[an optimally tuned hybrid (PBE-based)] monoclinic Bi2O3: tuned amount of Fock exchange in the short range = 19.3 %, WF spread Ω for the orbital used to tune the hybrid = 1.21 Å²
[r²SCAN] SnCuCa (Imm2, orthorhombic): spin polarization of the current (negative for minority spin) = 0.00 %, minimum plasma frequency over all directions = 2.30 eV, plasma frequency maximized over polarization directions = 4.05 eV, resistivity–MFP product = 27.5 10⁻¹⁶ Ω m², product of bulk resistivity and mean free path along the most favourable axis = 16.1 10⁻¹⁶ Ω m², ρ × λ (worst-case axis) = 43.9 10⁻¹⁶ Ω m²
[r2SCAN+rVV10] HgCl2 (210) (Pnma, orthorhombic): valence band maximum below the vacuum level = 8.0 eV
[PBEsol, with HSE06's band energies] AlDyO3 perovskite: hole transport relaxation time τ_h = 10 fs, hole mobility along the highest-mobility axis (full matrix elements) = 10 cm² V⁻¹ s⁻¹, p-type Seebeck coefficient magnitude predicted by that model for 10¹⁸ carriers/cm³ = 620 uV/K, hole density-of-states effective mass (HSE06 bands) = 3.07 m₀, weighted electron mobility μ(m*_DOS/m_e)^(3/2) = 33 cm² V⁻¹ s⁻¹, weighted hole mobility μ(m*_DOS/m_e)^(3/2) = 44 cm² V⁻¹ s⁻¹
[r2SCAN+rVV10] ZnSnF4 (P-1): net magnetization = 0.0 Bohr magnetons per atom
[HSE06+D3] CdBa2As2 (Cmc21, orthorhombic): calculated direct band gap = 1.18 eV, calculated E_g^SOC = 1.12 eV, crystal density = 5.79 g/cm³, decomposition energy ΔE_d (compound minus competing phases) = -49 meV/atom
[r²SCAN] beta-ZnP2 (P21/c, monoclinic): cell volume per atom = 20 Å^3/atom [expt.: ZnP2 (P41212): volume = 19.99 Å³/atom (diffraction)]
[G₀W₀@r2SCAN] Sr5Rh2 (C2/c): hot-electron lifetime at 2 eV (G0W0) = 4.1 fs, electron IMFP at 2 eV (G0W0) = 0.7 nm, electron IMFP at 5 eV (G0W0) = 0.3 nm, G0W0 quasiparticle lifetime of holes 2 eV below the Fermi level = 3.3 fs, G0W0 hole inelastic mean free path at 2 eV = 0.4 nm